DFT results

Compound & Symmetry & System & Functional & Volume [Å^3/atom] & experiment \\
\hline
VAl3Ge & R-3m & - & r²SCAN & 18.9 & - \\
Li6BaPd & Cm & - & r²SCAN & 24.4 & - \\
Rh-Ir-Al compound RhIrAl$_2$ & P4/mmm & - & r²SCAN & 13.3 & - \\
Lu-Hg compound LuHg$_2$ & I4/mmm & - & r²SCAN & 23.1 & - \\
zirconium diselenide & P$\bar{3}$m1 & - & HSE06+D3 & 23.8 & - \\
rubidium cadmium antimonide (RbCdSb) & P6$_3$/mmc & - & r²SCAN & 37.5 & - \\
thallium(I) perrhenate & Cmc2$_1$ & spin-restricted & r²SCAN & 18.6 & TlReO4 (P21/c): volume = 18.22 Å³/atom (diffraction) \\
magnesium imide & P4/nmm & - & vdW-DF-cx & 10.8 & MgNH (P6/m): volume = 11.87 Å³/atom (300 K, diffraction) \\
strontium magnesium gold phosphide (Sr$_2$Mg$_2$AuP$_3$) & P6$_3$/mmc & - & r²SCAN & 23.2 & - \\
lutetium manganese cobalt boride (LuMnCoB$_2$) & I$\bar{4}$m2 & - & r²SCAN & 11.1 & - \\
Rb$_3$Lu$_2$(PO$_4$)$_3$ & C2/c & - & r²SCAN & 15.3 & - \\
Nd4CN3 & Pm-3m & - & r2SCAN+rVV10 & 17.4 & - \\
Na-Ag-Au compound Na$_4$AgAu & P4/mcc & - & r²SCAN & 25.7 & - \\
copper iodide (CuI$_3$) & R$\bar{3}$m & - & r2SCAN+D4 & 38.1 & - \\
Tl$_5$SbO$_4$ & P2/m & - & optB86b-vdW & 20.6 & - \\
Zr2NI2 & P-3m1 & - & r2SCAN+rVV10 & 22.4 & - \\
BaB$_2$O$_3$F$_2$ & P321 & - & r²SCAN & 10.8 & - \\
calcium chloride iodide & P2$_1$3 & - & r²SCAN & 31.9 & - \\
Ra2PbF6 & Fmm2 & - & r²SCAN & 20.5 & - \\
AgAuO3 & Cc & - & r2SCAN+rVV10 & 12.6 & - \\
barium palladium phosphide (BaPd$_3$P) & P4/nmm & - & r²SCAN & 19.7 & - \\
ordered NbO$_2$I$_{0.5}$Br$_{0.5}$ & Pm & - & rev-vdW-DF2 & 18.4 & - \\
CaPoO$_3$ & R3c & - & HSE & 15.7 & - \\
Sc$_2$ON & Pmmn & - & r²SCAN & 11.2 & - \\
Ba2Mg & I4/mmm & - & r²SCAN & 50.6 & - \\
vanadium technetium ruthenium silicide (V$_2$Tc$_2$RuSi) & Cmmm & - & GGA-PBEsol & 13.0 & - \\
lanthanum silver tantalum oxide (LaAgTa$_4$O$_{12}$) & Amm2 & - & r²SCAN & 13.5 & - \\
Li$_2$B$_2$Se$_5$ & C2/c & - & r²SCAN & 18.6 & volume = 18.25 Å³/atom (diffraction) \\
Be$_3$Al$_3$C$_3$N & R$\bar{3}$m & - & r²SCAN & 9.2 & - \\
sodium zinc telluride (Na$_2$ZnTe$_2$) & Ibam & - & r2SCAN+rVV10 & 28.2 & - \\
SiCH₂Br₂ & Ama2 & - & r2SCAN+rVV10 & 18.9 & - \\
ScSI & Pmmn & - & rev-vdW-DF2 & 29.2 & - \\